SevenNet-0 (machine-learned potential) run on VFe3 (Pm-3m) finished: bulk modulus = 163 GPa
HSE06 run on cubic ZrC, (110)-plane biaxial strain: -1.5% finished: lowest ω_opt(Γ) (< 0 if imaginary) = 401.0 cm^-1
vdW-DF-cx run on ScPdAs (F-43m) finished: cell volume per atom = 18.9 Å³/atom
r2SCAN run on ZrRh2Cu (Fm-3m), keeping the NbRh2Cu lattice finished: mean nearest-neighbour distance = 2.642 Å, average Zr-site bond length (8 nearest neighbors) = 2.642 Å
PBEsol run on MnGaGe (Fmmm) finished: cell volume per atom = 14.4 Å³/atom
r2SCAN run on MgHfIrTl (F-43m), keeping the MgHfIrAl lattice (remark: without LO-TO splitting) finished: highest Γ-point phonon frequency = 315 cm^-1
r2SCAN run on KTe (Pbam), (001)-plane biaxial strain: -0.8% (remark: without LO-TO splitting) finished: highest Γ-point phonon frequency = 158 cm^-1
r2SCAN run on CdHg3TeSSe2 (Amm2) finished: cell volume per atom = 30.0 Å³/atom
HSE06+BSE run on Ba2SCl2 (P-3m1) finished: electron–hole binding energy of the lowest direct excitonic state = 0.853 eV, lowest dipole-allowed exciton energy = 3.855 eV, index of refraction at 589 nm (excitons included) = 2.047
r2SCAN run on AgAuAl2O4 (P-6m2), +1% uniaxial deformation along [0001] finished: a-axis length = 2.884 Å, c-axis lattice parameter = 12.37 Å, mass density = 7.882 g/cm3, mean nearest-neighbour distance = 1.973 Å, shortest Ag nearest-neighbour distance = 2.130 Å, largest Ag–ligand distance in the first coordination shell = 2.130 Å
PET-OMat-S (machine-learned potential) run on TiV2 (Fd-3m) finished: cell volume per atom = 15.0 Å³/atom
HISS run on Pt3Pd5 (R-3m) finished: cell volume per atom = 14.8 Å³/atom
r²SCAN+SOC run on Na2Al2Po3Te (Fmm2) finished: calculated VBM–CBM gap = 1.01 eV
PBEsol run on TaTi5C3 (R3) finished: DOS near E_F (about ±0.2 eV) = 0.940 states/eV per atom, elastic stiffness coefficient c11 = 352.5 GPa, elastic stiffness coefficient c12 = 51.83 GPa, elastic stiffness coefficient c13 = 66.50 GPa, elastic stiffness coefficient c33 = 304.9 GPa, elastic stiffness coefficient c44 = 3.35 GPa
PBEsol run on GaAl3PAs3 (P3m1) finished: lowest ω_opt(Γ) (< 0 if imaginary) = 52.30 cm^-1
ωB97X run on AgAlS2 (P-4m2), keeping the AgAlSe2 lattice finished: calculated VBM–CBM gap = 6.89 eV; vs measured: unstrained AgAlS2 (I-42d): band gap 3.13 eV (single crystal, room-temperature gap)